Computed values

Within DFT-LDA, the (010) surface of HfTiGe2 in Amm2 (7.5 Å film) is found to have a mean distance to the nearest neighbour of 2.642 Å, a distance between the film's outermost nuclei of 5.908 Å and a shortest distance between two atoms of 2.581 Å.
Within HSE, cubic BaZrO3 in Pm-3m is found to have a computed band gap of 4.76 eV. Experimentally, BaZrO3 (Pm-3m) has an optical gap of 4.76 eV (assuming an indirect gap, at an unstated temperature, from a Tauc plot of transmission, on a single crystal).
tetragonal ordered Mg0.5Hg0.5S (110) in P4/mmm (film 13.6 angstroms in thickness) was studied in DFT-LDA, where its work function equals 5.21 eV.
rutile HfO2 was studied in GGA-PBEsol, where its computed band gap equals 3.97 eV. In experiments on HfO2 (monoclinic, P21/c), the band gap is 6.0 eV (approximate).
Within PW91, hexagonal MnFe3 (11-20) in P-6m2 (film 3.7 angstroms in thickness) (remark: doubtful: it includes the strain energy of another functional's geometry) is found to have a surface energy of 3.82 J/m².
tetragonal TiTaC2 (110) in P4/mmm (film 13.3 angstroms in thickness) was studied in GGA-PBE, where its surface energy equals 1.53 J/m².
Within rev-vdW-DF2, hexagonal Pt2Si3 (0001) in P63/mmc (film 12.1 angstroms in thickness) is found to have a density of states within about 0.2 eV of the Fermi level of 0.305 states/eV per atom.
Within r²SCAN, a sheet of graphite (C) in P63/mmc (3 layers) is found to have a work function of 4.35 eV. In the lab, C (graphene monolayer, P63/mmc) shows a work function of 4.65 eV (monolayer, ultraviolet photoemission spectroscopy).
Hg substituting for Al (next to 1 As and 3 Sb) in Al3Sb2As in P3m1 (1 in 12) was studied in GGA-PBE, where its computed gap between filled and empty levels equals 0.000 eV.
Within GGA-PBEsol, orthorhombic ordered Ga0.4Al0.6P0.4As0.6 (100) in Imm2 (film 8.0 angstroms in thickness) (remark: doubtful: it includes the strain energy of another functional's geometry) is found to have a surface energy of 0.86 J/m².
monoclinic ordered ZrAs1.5P0.5 in Pm was studied in DFT-LDA, where its density of states within about 0.4 eV of the Fermi level equals 0.195 states/eV per atom.
Within PET-OMAD-S (machine-learned potential), a Ca-on-Sc substitution in tetragonal ordered In0.5Sc0.5N in P4/mmm (site fraction 1/8) is found to have a substitution energy of 2.38 eV.
Be2TeSe in P-4m2 was studied in PBEsol+D3, where its hole mass (harmonic mean over directions) equals 0.295 m_e.
Within GGA-PBEsol, hexagonal Y3Fe2 in P63/m (remark: doubtful) is found to have a density of 5.927 g/cm³ and a lattice constant a of 7.690 Å.
Within GGA-PBEsol, B19 Mg0.5Cd0.5 (110) (film 5.5 angstroms in thickness) (remark: doubtful) is found to have a density of states within about 0.2 eV of the Fermi level of 0.419 states/eV per atom.
Within HSE06@PBE, trigonal ordered In0.5Ga0.25Al0.25N (11-20) in P3m1 (film 6.7 angstroms in thickness) is found to have an ionization potential of 6.19 eV.